Computed values

## HfZrO4 [Pmmn], (010) surface, 3.6 Å film
PBEsol results
remark: doubtful: it includes the strain energy of another functional's geometry
surface energy: 0.97 J/m^2

## GeSi2O6 [C2], In substituting for Si, 1 in 8
r2SCAN results
remark: doubtful: it includes the strain energy of another functional's geometry
substitutional energy: 7.53 eV

## TiAgTl2F6 [Fm-3m]
RPBE results
remark: doubtful: it includes the strain energy of another functional's geometry
ΔHf: -2.32 eV atom⁻¹

## ordered Al0.25In0.75N [P-43m], Fe_{Al} defect, 1 in 4
r2SCAN results
total spin magnetic moment of the cell: 5 μB
maximum local spin moment: 3.618 μB

## theta-aluminum(III) oxide, (100) surface plane, 11.5 Å film
PBE results
calculated energy gap: 4.36 eV
observed: bulk Al2O3 (θ, C2/m): band gap = 7.4 eV

## Sn2InAu2Ag3 [Pm]
PBE results
average DOS within approximately ±0.4 eV of the Fermi level: 0.327 states/eV per atom

## Hg, (001) film, about 8 Å thick, with Zn for the outermost Hg
PBEsol results
calculated energy gap: 0.00 eV

## D03 Co3Fe
PBE results
VRH Poisson's ratio: 0.341

## AlN [F-43m]
revTPSS results
average electron effective mass: 0.36 m_0

## BiSb3S3Te3, Mg_{Sb} defect (site 2 of 3) in a sheet, 1 in 6
LDA results
remark: doubtful: it includes the strain energy of another functional's geometry
substitutional energy: -1.20 eV

## L10 AuPd, (110) surface plane, 10.0 Å film
PBEsol results
average nearest-neighbor distance: 2.788 Å
film thickness t from the outermost nuclear positions: 7.984 Å
minimum interatomic distance: 2.771 Å

## B31 nickel monosilicide, (001) surface plane, 14.0 Å film
PBEsol results
average DOS within approximately ±0.2 eV of the Fermi level: 0.406 states/eV per atom

## Ge2Sb2Se5 [Cm], (010) surface plane, 8.4 Å film
LDA results
ionization potential (IP): 4.79 eV

## WTaS2Se2 [P-6m2], Li_{i}[0] defect, 24-atom cell
revTPSS results
average DOS within approximately ±0.4 eV of the Fermi level: 0.328 states/eV per atom

## titanium, (0001) surface slab, about 9 Å thick
r2SCAN results
work function φ: 4.60 eV

## germanium-IV, (110) surface plane, 9.7 Å film, hydrogen-capped
PBE results
remark: doubtful: it includes the strain energy of another functional's geometry
surface energy referenced to the bulk and molecular H2: 0.446 J/m^2

## NaLiS2 [C2/m], (010) surface, 11.4 Å film
PET-OMat-S (machine-learned potential) results
surface energy: 0.38 J/m^2

## BiSbSeTe2 [C2/m], nanosheet, 2 layers
r2SCAN+rVV10 results
ionization potential (IP): 5.06 eV

## Zn2CaSb2 [P-3m1]
PBEsol results
V/N: 24.8 Å^3/atom
observed: volume = 25.50 Å³/atom (diffraction)

## NbZrHf4C2N4 [Amm2]
PET-OMAD-S (machine-learned potential) results
V/N: 11.6 Å^3/atom

## TiNiSi2 [Pmmm]
LDA results
average DOS within approximately ±0.4 eV of the Fermi level: 0.507 states/eV per atom

## Hg5Se4Te [I-4m2], (100) surface, 4.4 Å film
HSE06 results
E_vac − E_CBM: 3.91 eV

## VTiO4 [I-4m2], (100) surface plane, 5.7 Å film
PBEsol results
work function φ: 4.65 eV

## Al2In2P3As [Amm2], In_{Al}[0] defect (next to 4 P), 32-atom cell, from the pure elements
r2SCAN+D3(BJ)-ATM results
formation energy: 0.62 eV